Calculated properties

Crystal, Space group, Case, measured, Functional, Result
Co3N, P6322, +1.6% biaxial strain in the (10-10) plane, -, PBEsol+DMFT, maximum PM-phase persistent d-shell moment 0.543 Bohr magnetons; largest instantaneous d-shell magnetic moment 1.564 Bohr magnetons; mass enhancement m*/m 2.080
BSiPN4, No. 146, -, -, PET-OMat-S (machine-learned potential), lowest Γ-point phonon frequency excluding acoustic modes (imaginary reported as negative) 213.8 cm-1
Al3Ti4, No. 191, +1% uniaxial strain along [11-20], -, SevenNet-0 (machine-learned potential), average volume per atom 16.7 Å3/atom
IrCo2MoSi5, No. 8, -, -, PBEsol, formation energy from the elements -0.50 eV per atom
TiTa2Si2C5, No. 156, -, -, r2SCAN, electronic density of states near the Fermi level (within about 0.2 eV) 0.288 states/eV per atom
NiTi3S6, No. 148, -, volume 16.95 Å³/atom (diffraction), BEEF-vdW, average volume per atom 17.2 Å3/atom
Pt3MnY2Si4, No. 115, -, -, HSE06, formation energy from the elements -0.93 eV per atom
In5Ti3, No. 65, -, -, r2SCAN, formation energy from the elements -0.18 eV per atom
GaSbSe2Te, No. 156, -, -, r²SCAN+D3(BJ), formation energy from the elements -0.32 eV per atom
Zn2Pu, No. 227, -, volume 19.47 Å³/atom (diffraction), mBEEF, average volume per atom 18.7 Å3/atom
AlMo4Ti5, No. 123, -, -, PBEsol, reflectance at 589 nm 55.51 %; refractive index at a wavelength of 589 nm 3.299; k at 589 nm 3.343; refractive index at a wavelength of 193 nm 0.932; k at 193 nm 2.591
Al3NiAg2Mo2, No. 99, -, -, PBEsol, electronic density of states near the Fermi level (within about 0.2 eV) 0.744 states/eV per atom; spin polarization near the Fermi level -15.35 %; GH 62.51 GPa; E_VRH 165.9 GPa; single-crystal elastic constant C11 213.2 GPa; single-crystal elastic constant C12 168.3 GPa